Calculated properties

[DFT (r2SCAN)] trigonal Sc3CuGa2 (10-10) surface (#164): work function Φ = 3.5 eV
[DFT (r2SCAN)] monoclinic K2NaAlO3 (0 0 1) surface (#12): surface energy σ = 0.5 J/m^2
[DFT (r2SCAN)] tetragonal ScAsTe (#129): E_f = -1.1 eV atom⁻¹
[DFT (r2SCAN)] orthorhombic Sr8Cu3In4N5 (#71): volume per atom = 22 Å^3/atom [experimental value: volume = 22.43 Å³/atom (diffraction)]
[DFT (r2SCAN)] orthorhombic Mg2WO5 (#63): E_f = -2.7 eV atom⁻¹
[DFT (r2SCAN)] orthorhombic NbNiGe (0 1 2) surface (#62), NM calculation: surface energy σ = 2.2 J/m^2
[DFT (r2SCAN)] tetragonal Fe2Ir3 (#139): shear modulus of elasticity = 146 GPa, Young's modulus = 369 GPa
[DFT (r2SCAN)] orthorhombic Li4Ca(BO3)2 (#58): volume per atom = 10 Å^3/atom
[DFT (r2SCAN)] monoclinic Mg2CdSe3 (1 0 1) surface (#9): surface energy σ = 0.5 J/m^2
[hybrid DFT (HSE06)] monoclinic Mg2Al2SiO5(OH)4 (#4): calculated smallest direct gap = 7.20 eV
[r²SCAN+rVV10] monoclinic Zn2Si2AsP3 (1 1 -1) surface (#5): surface energy σ = 1.1 J/m^2
[DFT (r2SCAN)] monoclinic CoAsP (#14): E_f = -0.4 eV atom⁻¹
[DFT (r2SCAN)] β-V2N (#162): shear modulus of elasticity = 151 GPa, Young's modulus = 385 GPa
[DFT (r2SCAN)] spinel MgV2O4 (Fd-3m), (310) surface (remark: may be polar): surface energy σ = 1.7 J/m^2
[DFT (r2SCAN)] orthorhombic Mn2Rh (#63): mass per unit volume = 8.45 g cm⁻³, formation energy with respect to competing phases = -29 meV atom⁻¹, cohesive energy = 4.36 eV atom⁻¹, total DOS at the Fermi energy = 0.45 per eV per atom
[DFT (r2SCAN)] monoclinic Ba2(O2)F2 (#12): mass per unit volume = 5.29 g cm⁻³, formation energy with respect to competing phases = 18 meV atom⁻¹, cohesive energy = 5.04 eV atom⁻¹